cubic perovskite caesium cadmium fluoride, cadmium-site mercury, substituted fraction x = 1/7 / DFT-PBEsol / calculated largest spacing between adjacent energy levels near the Fermi level 2.479 eV / calculated HOMO-LUMO gap 2.479 eV
CaLaNiCu (Amm2, orthorhombic), (110)-oriented surface, 7.1 Å thick / DFT (r2SCAN) / mean NN distance 2.656 angstrom / z_max − z_min of the slab's atomic positions 5.861 angstrom / smallest interatomic separation 2.419 angstrom
ZrGe2O6 (C2/c, monoclinic), zirconium-site lanthanum, substituted fraction x = 1/4 / DFT-PBEsol / total magnetization of the cell 1 μ_B / largest local spin magnetic moment μ_spin 0.194 μ_B
magnesium pyrovanadate (C2/m, monoclinic) / hybrid DFT (HSE06) / calculated energy band gap 4.15 eV
BaAgCuSb2 (P4/nmm, tetragonal), (100)-oriented surface, 9.4 Å thick / DFT-PBEsol / calculated energy band gap 0.00 eV
CdNiF4, (010)-oriented slab, ~10 Å slab cut parallel to {110} of the tetragonal parent structure, with H occupying the outermost F sites / DFT (r2SCAN) / magnetization M 0.33 μB per atom
Ni2GaO4 (I41/amd), Co substituting for Ni, 1 in 8 / DFT-PBEsol / ΔE_sub -0.77 eV
Pt2Fe3Si2 (C2/m, monoclinic) / AM05 (remark: doubtful: it includes the strain energy of another functional's geometry) / ΔH_f -0.40 eV atom⁻¹
WMo2Al (P42/mmc), Ta substituting for W, 1 in 8 / DFT (r2SCAN) / electronic DOS in a window of about ±0.4 eV centered on the Fermi energy 0.394 states/eV per atom
Ti3Ni, (001)-oriented slab, roughly 8 angstroms thick / v2-sregTM / electronic DOS in a window of about ±0.2 eV centered on the Fermi energy 1.434 states/eV per atom
BaLa2SnO6 (P21/c), Ti substituting for Sn, 1 in 4 / RS-DDH / calculated largest spacing between adjacent energy levels near the Fermi level 5.611 eV / calculated HOMO-LUMO gap 5.611 eV
Li3CeBi2 (C2/m, monoclinic) / PET-OMat-S (machine-learned potential) / volume 24.2 Å^3/atom [measured: Li3CeBi2 (P-3m1): volume = 23.63 Å³/atom (200 K, diffraction)]
In8N3As5 (Pmm2, orthorhombic), neutral indium vacancy (site 5 of 5), 32-atom host supercell, chemical potentials taken from the elemental phases / r²SCAN+D3(BJ) / ΔE_f 3.01 eV
In2Cu2Hf2Se5S (Pm, monoclinic) / DFT (r2SCAN) / average bond length from Se to its 3 closest atoms 2.602 angstrom / average bond length from S to its 3 closest atoms 2.454 angstrom
Ba2Ag6In (P-3m1, trigonal) / DFT (r2SCAN) / K_0 49 GPa
VHf2TaC4 (R-3m, rhombohedral), neutral interstitial nitrogen atom, simulation box of 32 atoms / v2-sregTM / electronic DOS in a window of about ±0.4 eV centered on the Fermi energy 0.319 states/eV per atom
AuCu5Sn4Bi2 (P3m1), Si substituting for Bi (next to 6 Cu), 1 in 6 / r²SCAN+SOC (remark: doubtful: it includes the strain energy of another functional's geometry) / ΔE_sub 0.25 eV
CsGaP (Immm, orthorhombic) / PET-OMAD-S (machine-learned potential) / volume 31.5 Å^3/atom
HfNiSi2 (P4/nmm), (100) surface, 7.3 Å film / PBEsol+DMFT / largest local d moment surviving at long times in the paramagnet 0.080 μ_B / largest instantaneous d-electron local moment 1.000 μ_B / m*/m_band 1.095
Sr2RuGa6 (P-3, trigonal), gallium-site tin, substituted fraction x = 1/18 / DFT (r2SCAN) / electronic DOS in a window of about ±0.4 eV centered on the Fermi energy 0.399 states/eV per atom
BaPdGeSi2 (I4mm, tetragonal), germanium-site lead, substituted fraction x = 1/5 / DFT (r2SCAN) / electronic DOS in a window of about ±0.4 eV centered on the Fermi energy 0.326 states/eV per atom
Cd2Hg2STe3 (Pmm2, orthorhombic) / SCAN0 / calculated largest spacing between adjacent energy levels near the Fermi level 1.189 eV / calculated HOMO-LUMO gap 1.189 eV
CV2 (P-3m1, trigonal), carbon-site fluorine, substituted fraction x = 1/9 / DFT (r2SCAN) / lattice parameter a 2.887 angstrom / c-axis length 4.506 angstrom / average nearest-neighbor distance at the 6-coordinate dopant site 2.159 angstrom / ΔV_atom/V_atom 0.804 %
Ir5GaAl4 (P4/mmm, tetragonal), neutral iridium vacancy (site 1 of 3), simulation box of 40 atoms / DFT (r2SCAN) / avg. 1NN radial relaxation around the defect (+ outward, − inward) -0.122 angstrom / maximum atomic displacement in the host lattice 0.123 angstrom
Ba3RhC3N3 (P63/m, hexagonal), (0001)-oriented surface, 11.5 Å thick / hybrid DFT (HSE06) (remark: doubtful: it includes the strain energy of another functional's geometry) / γ_surf 0.53 J m⁻²
L12 MnPt3 (Pm-3m), Bi substituting for Mn, 1 in 8 / DFT-PBEsol (remark: doubtful) / electronic DOS in a window of about ±0.4 eV centered on the Fermi energy 0.753 states/eV per atom
IrCu3 (R-3m, rhombohedral), (11-20)-oriented surface, 7.8 Å thick / vdW-DF3-opt2 (remark: doubtful) / electronic DOS in a window of about ±0.2 eV centered on the Fermi energy 0.629 states/eV per atom
LiBa3Ru2O9 (P-3m1, trigonal), neutral oxygen vacancy (next to 1 Ru), 30-atom host supercell, chemical potentials taken from the elemental phases / hybrid DFT (HSE06) (remark: doubtful: it includes the strain energy of another functional's geometry) / ΔE_f 1.59 eV
Ti3Ni4Si4 (C2/m) / PBE0 (remark: doubtful) / calculated largest spacing between adjacent energy levels near the Fermi level 0.538 eV / calculated HOMO-LUMO gap 0.538 eV
Sc3In2Te6 (C2/m, monoclinic), indium-site bismuth, substituted fraction x = 1/6 / r²SCAN+SOC (remark: doubtful: it includes the strain energy of another functional's geometry) / ΔE_sub 0.86 eV
Sc6ZnTe2 (P-62m, hexagonal), scandium-site yttrium (12-fold site), substituted fraction x = 1/18 / hybrid DFT (HSE06) / electronic DOS in a window of about ±0.4 eV centered on the Fermi energy 0.758 states/eV per atom
YSc2Cu, (110)-oriented slab, thickness ≈ 8 Å, indices referred to the ordered cell / DFT-PBEsol / vacuum work function 3.33 eV